Computed values

DFT (PBEsol) predicts that monoclinic Cu2SiS3 has a hole mass (harmonic mean over directions) of 0.528 m_e.
r2SCAN meta-GGA gives LaMnGe (space group P4/nmm) (-2% uniaxial strain along [001]) (remark: doubtful: it relaxed to a cell whose proportions differ from the given one's by over 8%) a magnetic moment of 1.28 μB per atom.
GW (G0W0 from r2SCAN) gives Cd4Zn2S3Te3 (space group #8) (ε_biax = +1% in the (001) plane) a calculated smallest direct gap of 1.157 eV.
AM05 predicts that Ba2CuNi3P8 (space group #115) (-3.6% [110] uniaxial strain, lateral dimensions fixed) has a calculated band gap of 0.00 eV.
HSE06 hybrid DFT predicts that CaSnCl4 (space group C2/m) has a calculated band gap of 3.85 eV.
DFT (PBEsol) predicts that ordered Ti0.25Zr0.75Co (space group #47) has a density of states within about 0.2 eV of the Fermi level of 1.116 states/eV per atom.
PET-OMat-S+D3(BJ) (machine-learned potential) gives NaBe2Zn2P3 (space group #166) (ordered, space group R-3m, 100% unlike pairs) a volume of 16.0 Å³ per atom.
DFT (PBEsol) predicts that MnTiSb2 (space group #164) has a longitudinal speed of sound in a polycrystal of 4.460 km/s, a transverse speed of sound in a polycrystal of 2.541 km/s and an elastic Debye temperature of 309.6 K.
r2SCAN meta-GGA gives NiVO4 (space group #13) (pressurized to 6 GPa) a magnetic moment of 0.17 μB per atom.
EAM (force field) predicts that Ta4Au (space group Fmmm) (remark: doubtful: it relaxed to a cell whose proportions differ from the given one's by over 8%; without LO-TO splitting) has a highest zone-center phonon of 162 cm⁻¹.
PET-MAD-S 1.6 (machine-learned potential) gives Ti2WAl (space group #123) a shear modulus (Hill average) of 59.50 GPa, a Young's modulus (Hill average) of 156.3 GPa, an elastic constant C11 of 200.8 GPa, an elastic constant C12 of 118.3 GPa, an elastic constant C13 of 106.4 GPa and an elastic constant C33 of 197.7 GPa.
HSE06 hybrid DFT predicts that Sc3Cu4 (space group #139) has a volume of 16.7 Å³ per atom.
DFT (PBEsol) predicts that Ba2SrMoO6 (space group #225) has a lowest optical phonon at the zone centre (negative if imaginary) of -152.0 cm⁻¹, a mean electronic relative permittivity of 4.788, a long-wavelength refractive index (mean over directions) of 2.188 and a birefringence (extraordinary less ordinary index) of 0.000.
SCAN gives Nb2Co3Si Laves phase a density of states within about 0.4 eV of the Fermi level of 1.035 states/eV per atom.
HSE06 hybrid DFT predicts that InCr5S8 (space group C2/m) has a largest spin moment on one atom of 3.034 μB.
rVV10 predicts that tin monoselenide (space group #11) (uniaxial [100] strain of -2%) has a volume of 28.2 Å³ per atom. Experimentally, unstrained SnSe (Fm-3m) has a volume of 27.27 Å³/atom (diffraction).
SG4 gives ZrTa2Al4 (space group #139) a volume of 17.3 Å³ per atom.
PBEsol+D3 predicts that Cl (space group C2/m) (remark: doubtful: it includes the strain energy of another functional's geometry) has an energy relative to the P21/c structure of 12.41 meV/atom.
MACE-MPA-0 (machine-learned potential) gives Ti3Mo2Cu (space group #164) a bulk modulus of 143 GPa.
GAM predicts that PbSn4Se5 (space group C2/m) has a formation energy of -0.34 eV per atom.
r2SCANh predicts that ordered FrBr0.2Cl0.2I0.6 (space group #2) (ordered, space group P1, 42% unlike pairs) has a calculated band gap of 4.58 eV.
DFT (PBEsol) predicts that Pb3Zn2S5 (space group #119) (remark: without LO-TO splitting) has a highest zone-center phonon of 278 cm⁻¹.
SevenNet-0 (machine-learned potential) predicts that CoCu2Al3 (space group #123) (remark: doubtful: it relaxed to a cell whose proportions differ from the given one's by over 8%) has a bulk modulus of 120 GPa.
DFT-LDA gives MgZnSn2Sb4 (space group I-4) a formation energy of -0.06 eV per atom.